| Compound | Symmetry | Case | Functional | Remark | ΔEf [eV per atom] | lab value |
|---|---|---|---|---|---|---|
| NbB2 (niobium diboride) | R-3m | - | HSE06 | doubtful: it includes the strain energy of another functional's geometry | -0.7 | NbB2 (P6/mmm): formation enthalpy -247 kJ/mol (298 K, oxygen bomb calorimetry) |
| BiNiO3 | Pm-3m | - | PBEsol | - | -1.0 | - |
| ZnGaAlSe3Te | P1 | - | N12 | - | -0.6 | - |
| Br1 F2 I3 Rb2 | Cmcm | ordering with Amm2 symmetry, 50% of pairs unlike | SOGGA | doubtful: it includes the strain energy of another functional's geometry | -1.5 | - |